Task: estimate the DFT (PBEsol) result for Ru₃Ti₅ [P4/mmm, tetragonal] (+1.6% equibiaxial strain in (100)).
Answer: electronic DOS in a window of about ±0.2 eV centered on the Fermi energy 0.727 states/eV per atom, elastic strain energy 9.056 meV atom⁻¹ and average in-plane stress (σxx + σyy)/2 (tensile > 0) 6.104 GPa

Q: What does SCAN give for Ru₂Si [P-62m, hexagonal]?
A: The electronic DOS in a window of about ±0.2 eV centered on the Fermi energy is 1.178 states/eV per atom.

Task: estimate the rev-vdW-DF2 result for molybdenum diphosphide (MoP₂) [Cmc2₁, orthorhombic] (pressure: 12 GPa).
Answer: electronic DOS in a window of about ±0.2 eV centered on the Fermi energy 0.160 states/eV per atom

Task: estimate the vdW-DF3-opt2 result for AlZn₇Ba₂ [P-4m2, tetragonal].
Answer: electronic DOS in a window of about ±0.2 eV centered on the Fermi energy 0.641 states/eV per atom

Task: estimate the HSE06 hybrid DFT result for Ni₃Ir₅ [I-4m2, tetragonal].
Answer: electronic DOS in a window of about ±0.2 eV centered on the Fermi energy 1.105 states/eV per atom

Task: estimate the DFT (PBEsol) result for V₂NiCoAs₄ [P-3m1, trigonal] (fixed CoNiV₂P₄ cell).
Answer: electronic DOS in a window of about ±0.2 eV centered on the Fermi energy 0.492 states/eV per atom

In the lab, CoPd (alloy, Fm-3m) at ambient pressure shows an ordered moment of 2 μB (for Co, neutron diffuse scattering).
Task: estimate the MN15-L result for CoPd [R-3m] (at 9 GPa).
Answer: electronic DOS in a window of about ±0.2 eV centered on the Fermi energy 0.855 states/eV per atom, mean carrier speed at the Fermi energy 4.272 10⁵ m/s, spin polarization near the Fermi level -74.98 % and maximum site-projected spin moment 2.174 μB

Task: estimate the r2SCAN+SOC result for InRh₆Ir [P4/mmm, tetragonal] (+1.5% [001] uniaxial strain).
Answer: electronic DOS in a window of about ±0.2 eV centered on the Fermi energy 0.872 states/eV per atom, elastic strain energy 2.525 meV atom⁻¹ and uniaxial tensile stress (negative in compression) 3.664 GPa

Task: estimate the N12 result for Ta4ZrC4 [I4/m].
Answer: electronic DOS in a window of about ±0.2 eV centered on the Fermi energy 0.420 states/eV per atom

Q: What does vdW-DF-cx give for PtNiCo₂W₂Ti₂ [Cmmm, orthorhombic] (+1% equibiaxial strain in (001))?
A: The electronic DOS in a window of about ±0.2 eV centered on the Fermi energy is 0.955 states/eV per atom.

Q: What does DFT (PBEsol) give for PdPt₃Fe₄ [C2/m, monoclinic]?
A: The electronic DOS in a window of about ±0.2 eV centered on the Fermi energy is 0.643 states/eV per atom, the spin polarization near the Fermi level is -38.51 % and the maximum site-projected spin moment is 2.925 μB.

Q: What does vdW-DF-cx give for BiAg₃Se₄ [I-42m, tetragonal] (-1.2% equibiaxial strain in (001))?
A: The electronic DOS in a window of about ±0.2 eV centered on the Fermi energy is 0.650 states/eV per atom, the elastic strain energy is 1.058 meV atom⁻¹ and the average in-plane stress (σxx + σyy)/2 (tensile > 0) is -0.186 GPa.